| formula | symmetry | case | method | remark | result | experimental value |
|---|---|---|---|---|---|---|
| Ga2YBN4 | P3m1 | - | r2SCAN+rVV10 | - | cell volume per atom 10.8 A^3/atom | - |
| rhombohedral In$_6$WO$_{12}$ | R-3 | +1% uniaxial deformation along [11-20] | HSE06@PBE | - | theoretical bandgap energy 3.55 eV | - |
| rhombohedral LaBiFe$_2$O$_6$ | R3 | +2% (0001) biaxial strain, out-of-plane dimension fixed | LDA | - | net magnetic moment μ 0.00 Bohr magnetons per atom | - |
| trigonal Ba$_2$SrZr$_3$O$_9$ | P-3m1 | - | MACE-MPA-0 (machine-learned potential) | - | single-crystal elastic constant C44 92.52 GPa; Poisson's ratio ν$_H$ in the Hill approximation 0.265; longitudinal sound velocity v$_l$ (polycrystalline) 6.822 km s⁻¹; transverse acoustic velocity v$_T$ in polycrystalline form 3.857 km s⁻¹; Debye temperature from elastic constants 515.5 K | - |
| CrFeGe | P-62m | - | PET-OMat-S (machine-learned potential) | doubtful: it relaxed to a cell whose proportions differ from the given one's by over 8% | single-crystal elastic constant C44 88.08 GPa | - |
| HfMoSi | Ima2 | - | PBEsol | - | average DOS within approximately ±0.2 eV of the Fermi level 0.559 states/eV per atom; direction-averaged Drude plasma frequency 2.278 eV; ρ$_{0λ}$ averaged over transport directions 29.63 10⁻¹⁶ Ω m² | - |
| tetragonal Sr$_2$CoAg | P4/mmm | - | PBEsol | - | average DOS within approximately ±0.2 eV of the Fermi level 1.181 states/eV per atom; Fermi-surface average of v$_F$ 2.158 10⁵ m/s; spin polarisation in the vicinity of the Fermi level -64.71 %; maximum atom-resolved spin moment 1.176 Bohr magnetons | - |
| trigonal Al$_4$Se$_3$S | P3m1 | +0.5% uniaxial deformation along [11-20] | HSE06 | - | theoretical smallest valence-to-conduction band gap at the same k-point 3.054 eV | - |
| Al3AsSb2 | Cm | - | r2SCAN | - | cell volume per atom 27.2 A^3/atom | - |
| CdZnSeTe | P3m1 | - | PET-MAD-S 1.6 (machine-learned potential) | - | cell volume per atom 28.7 A^3/atom | - |
| trigonal In$_2$Ga$_2$SSe$_3$ | P3m1 | -3% uniaxial deformation along [11-20] | HSE06 | - | theoretical smallest valence-to-conduction band gap at the same k-point 1.447 eV | - |
| orthorhombic TiFePd | Imma | - | PBE | doubtful | E$_f$ -0.22 eV/atom | - |
| ScAs | Fm-3m | on the lattice of ScP | PBE | - | Poisson's ratio ν$_H$ in the Hill approximation 0.278; longitudinal sound velocity v$_l$ (polycrystalline) 6.263 km s⁻¹; transverse acoustic velocity v$_T$ in polycrystalline form 3.475 km s⁻¹; Debye temperature from elastic constants 433.9 K | - |
| cubic Ti$_4$C$_3$N | Pm-3m | +3% uniaxial deformation along [001] | PET-MAD-S 1.6 (machine-learned potential) | - | strain energy E$_s$ 12.28 meV atom⁻¹; tension-positive uniaxial stress 12.45 GPa | - |
| pyrochlore Gd$_2$Mo$_2$O$_7$ | - | +1% uniaxial deformation along [001] | PBEsol | - | net magnetic moment μ 1.64 Bohr magnetons per atom | unstrained Gd2Mo2O7 (cubic pyrochlore, Fd-3m): saturation moment per atom 1.436 μB (powder, 2.5 K, magnetisation) |
| monoclinic SbNb$_2$BiO$_{10}$ | Pm | - | r2SCAN | - | cell volume per atom 14.0 A^3/atom | - |
| trigonal KTlCl$_2$ | P-3m1 | - | SevenNet-l3i5 (machine-learned potential) | - | cell volume per atom 34.0 A^3/atom | - |
| trigonal HgMgS$_2$ | P3m1 | -1% uniaxial deformation along [0001] | PBE | doubtful | low-frequency dielectric constant 12.6 | - |
| MnSe2 | Pa-3 | - | r2SCAN | - | maximum atom-resolved spin moment 4.453 Bohr magnetons | MnSe2 (cubic, Pa-3): ordered moment 5 μB (for Mn, 4.2 K) |
| HAlO2 | Cmc21 | +0.8% biaxial strain in the (010) plane | PBE+D3(BJ) | - | unit cell dimension a 2.898 Å; length of lattice vector b 11.85 Å; unit-cell parameter c 3.750 Å; ρ 3.093 g/cm3; avg. NN distance r$_{NN}$ 1.457 Å; shortest O–neighbor distance in the first coordination shell 1.013 Å | HAlO2 (Cmc21): a = 2.876, b = 12.24, c = 3.709 Å (diffraction, on the paper's own axes); unstrained HAlO2 (diaspore, Pnma): density 3.378 g/cm³ (298 K, X-ray density) |
| W3VS8 | Pmm2 | -1.6% uniaxial strain along [100] | GFN1-xTB (tight binding) | - | average DOS within approximately ±0.4 eV of the Fermi level 0.369 states/eV per atom; strain energy E$_s$ 2.241 meV atom⁻¹; tension-positive uniaxial stress -2.889 GPa | - |
| trigonal HfZrSiO$_6$ | P3m1 | lattice parameters set to HfZrTiO$_6$ values | HSE06 | - | theoretical bandgap energy 3.91 eV | - |
| Cd3ZnF8 | Cmmm | - | GLLB-SC | doubtful | harmonic mean of the directional hole effective masses 2.064 m_0 | - |
| tetragonal Cu$_3$Mg$_2$CdSb$_4$ | P-42m | - | PET-OMat-S (machine-learned potential) | - | cell volume per atom 25.1 A^3/atom | - |
| Ruddlesden-Popper Sr$_2$TiO$_4$ | I4/mmm | +2% uniaxial deformation along [100] | PET-OMat-S (machine-learned potential) | - | cell volume per atom 14.1 A^3/atom | unstrained Sr2TiO4 (I4/mmm): volume 13.58 Å³/atom (diffraction) |
| orthorhombic InSbPAs | Pmm2 | - | PBEsol | doubtful | average DOS within approximately ±0.2 eV of the Fermi level 0.262 states/eV per atom; Fermi-surface average of v$_F$ 5.895 10⁵ m/s | - |
| tetragonal MgSnGe$_2$O$_4$ | I4mm | pressure: 1 GPa | rev-vdW-DF2 | - | cell volume per atom 15.2 A^3/atom | - |
| spinel Ni$_2$GeO$_4$ | - | - | PBEsol0 | - | theoretical bandgap energy 4.38 eV | - |
| Fe2CoPt | Immm | - | EAM (force field) | without LO-TO splitting | maximum zone-center phonon frequency (no LO-TO splitting) 318 1/cm | - |
| δ-MoN | P63mc | - | SCAN | - | average DOS within approximately ±0.4 eV of the Fermi level 0.360 states/eV per atom | - |
| trigonal SiGe | P3m1 | - | PBEsol | - | average electron effective mass 0.27 m_0 | - |
| Hg2SeTe | P3m1 | on the lattice of Cd2SeTe | PBEsol | doubtful | Voigt–Reuss–Hill shear modulus 11.90 GPa; Hill-averaged Young's modulus 33.06 GPa; single-crystal elastic constant C11 65.85 GPa; single-crystal elastic constant C12 45.75 GPa; single-crystal elastic constant C13 36.10 GPa; single-crystal elastic constant C33 80.94 GPa | - |